Calculated properties

compound	functional	average volume per atom [A^3/atom]	measured
D022 NbPd3	DFT (PBE)	15.6	volume = 15.01 Å³/atom (diffraction)